Simulation summary

Cs3ErBr6 (Fm-3m); PBEsol; unit-cell edge length a: 12.14 Å; ρ_calc: 3.884 g cm⁻³; nearest-neighbor distance averaged over all atoms: 3.113 Å
PbTa3 (Pm-3n); PET-OMAD-S (machine-learned potential); incompressibility: 174 GPa
CsCl-type ruthenium monosilicide (Pm-3m); r2SCAN (remark: doubtful: the k-mesh, or the interpolation on it, may be too coarse); N(E) within ~0.2 eV of EF: 0.118 states/eV per atom
Cd5SSe5Zn (Cm), +1.2% uniaxial deformation along [010]; HSE06@PBE; calculated band gap Eg: 1.46 eV
S3SeWZr (P3m1); r2SCAN+rVV10; N(E) within ~0.2 eV of EF: 0.213 states/eV per atom
iridium oxide (IrO2), two-dimensional structure; PBE; N(E) within ~0.2 eV of EF: 0.829 states/eV per atom
SrSnSe2 (P4/mmm); PET-MAD-S 1.6 (machine-learned potential); mean atomic volume: 29.1 Å³ per atom
CsNiCl3-type cesium cadmium bromide, uniaxial ε_[0001] = +1%, ε⊥ = 0; PBE0; calculated band gap Eg: 4.66 eV; vs lab value: unstrained CsCdBr3 (P63/mmc): optical gap 4.1 eV (experimental value quoted from earlier work)
cesium hexafluorostannate (Cs2SnF6) (P-3m1); PBEsol; unit-cell edge length a: 6.286 Å; c-axis lattice parameter: 4.998 Å; ρ_calc: 4.840 g cm⁻³; nearest-neighbor distance averaged over all atoms: 2.239 Å
Ag2CO3 (P21/m), -0.8% uniaxial strain along [010]; r2SCAN; calculated direct band gap: 1.546 eV
NiO, sheet; LDA; workfunction: 5.22 eV
Mo3N4Ta3 (P4mm); SevenNet-l3i5 (machine-learned potential); mean atomic volume: 11.8 Å³ per atom
ordered Cd0.5Zn0.5Se (P-4m2); PBE; mean atomic volume: 26.4 Å³ per atom
Ge2Pd6Si (P-62m); PBE; N(E) within ~0.2 eV of EF: 0.259 states/eV per atom
ordered Al0.5In0.5CuO2 (P-3m1), under biaxial strain of -2.4% in the (0001) plane; HSE06; calculated direct band gap: 3.333 eV
ilmenite silver antimonate; B3LYP; calculated band gap Eg: 2.05 eV; vs lab value: optical gap 2.5 eV (at room temperature, by spectroscopic ellipsometry, on a pressed pellet)
WC-type VN (P-6m2); LDA (VWN) (remark: doubtful: it includes the strain energy of another functional's geometry); ΔE relative to the B1 phase: -208.4 meV per atom
Cd3S2SnTe2 (P4/mmm), P = 2 GPa; vdW-DF-cx; N(E) within ~0.2 eV of EF: 0.188 states/eV per atom
Ag4HgRh2Si (R3m), lattice parameters set to Li4Rh2HgSi values; PBE; N(E) within ~0.2 eV of EF: 0.425 states/eV per atom
C4Mo3Ta3 (P3m1); PBEsol; N(E) within ~0.4 eV of EF: 0.471 states/eV per atom
C5CrTa4 (R-3m); SevenNet-l3i5 (machine-learned potential); formation energy: -0.46 eV atom⁻¹
KLaO6Zr2 (Amm2); SevenNet-l3i5 (machine-learned potential); lowest zone-centre optic mode frequency (negative when imaginary): -34.93 cm⁻¹
CHfN2Ti2 (P3m1), under biaxial strain of -4.5% in the (11-20) plane; r2SCAN; N(E) within ~0.2 eV of EF: 0.301 states/eV per atom
HgPd2Sc (Fm-3m), lattice parameters set to Pd2AuHg values; PBE; N(E) within ~0.2 eV of EF: 0.590 states/eV per atom
TiWCN (R3m); PW91; N(E) within ~0.2 eV of EF: 0.349 states/eV per atom; mean Fermi velocity ⟨vF⟩: 5.966 10⁵ m/s; VRH shear modulus G: 167.1 GPa; Young's modulus (Voigt–Reuss–Hill average): 421.8 GPa; stiffness matrix element C11: 530.2 GPa; stiffness matrix element C12: 165.4 GPa
cesium oxotetrafluorovanadate(V) (CsVOF4) (Pnma); PBE+U; formation energy: -2.97 eV atom⁻¹
Ca3GeO (Imma); AM05 (remark: doubtful: the gap is so narrow that the bands may be crossed or inverted); calculated band gap Eg: 0.09 eV; vs lab value: optical gap 0.8 eV (from a Tauc plot for a direct gap, at room temperature, by diffuse reflectance, on a pressed powder)
AgCsO (I4/mmm), under biaxial strain of -2% in the (001) plane; HSE06; calculated band gap Eg: 2.84 eV
ordered PbHg3Se0.5S0.5Te3 (R3m); PET-OMat-S (machine-learned potential); stiffness matrix element C44: 2.18 GPa; Poisson's ratio (Voigt–Reuss–Hill average): 0.414
Ge2O6ScTa (Fm-3m); PBEsol; me*: 0.28 m₀
Cu7InO4 (C2/m), -1% uniaxial deformation along [001]; MACE-MPA-0+D3(BJ) (machine-learned potential); energy relative to the unstrained structure: 0.073 meV per atom; σ (uniaxial, tension positive): -0.175 GPa
NaBiZr2O6 (P4/mmm); PBEsol (remark: without LO-TO splitting); highest Γ-point phonon frequency: 771 cm⁻¹